Simulation summary

When rhombohedral GeTe is calculated with GW (G0W0@PBE), the calculated energy band gap is 0.5 eV. In the lab, it shows an optical gap of 0.5 eV.

We ran PBE on AgHF$_{2}$ (R$\bar{3}$m) and found that its elastic stiffness c33 is 57.37 GPa, its elastic stiffness c44 is 4.03 GPa, its Hill-averaged Poisson ratio is 0.435, its longitudinal sound speed in the polycrystalline material is 3.270 km/s, its v$_{t}$ (polycrystal) is 1.107 km/s and its Debye temperature from elastic constants is 152.1 K.

When zinc-blende AlP is calculated with HSE06, the calculated smallest direct gap is 4.242 eV. Measurements on it find a smallest direct gap of 3.6 eV (cubic, 4.2 K, at Γ point).

We ran r2SCAN on epsilon-TaN (P$\bar{6}$2m) and found that its phonon resistivity ρ$_{ph}$ perpendicular to c at T = 300 K is 11.14 μΩ cm, its c-axis electron-phonon resistivity at 300 K is 11.57 μΩ cm, its electron-phonon coupling constant λ is 0.115 and its electron mean free path (EMFP) at 300 K is 33.63 nm. In the lab, it shows a resistivity of 128 μΩ cm (ε).

When Mo$_{2}$WTa (P2/m) is calculated with EAM (force field), the volume per atom is 16 Å3/atom.

We ran r2SCAN on BiAgCs$_{2}$Cl$_{6}$ double perovskite and found that its volume per atom is 32 Å3/atom. When it is measured, the volume is 31.43 Å³/atom (293 K, diffraction).

When MoTaW2 (P4/mmm) is calculated with PBE (remark: doubtful: it includes the strain energy of another functional's geometry), the formation enthalpy is -0.1 eV/atom.

When ScGa$_{2}$N$_{3}$ (I$\bar{4}$m2) is calculated with PBEsol, the mass density is 5.096 g cm⁻³, the average nearest-neighbour interatomic distance is 1.984 Å, the cell length a is 3.265 Å, the length of lattice vector c is 13.85 Å and the ⟨d$_{NN}$⟩ (Sc site, 4-fold coordination) is 2.063 Å.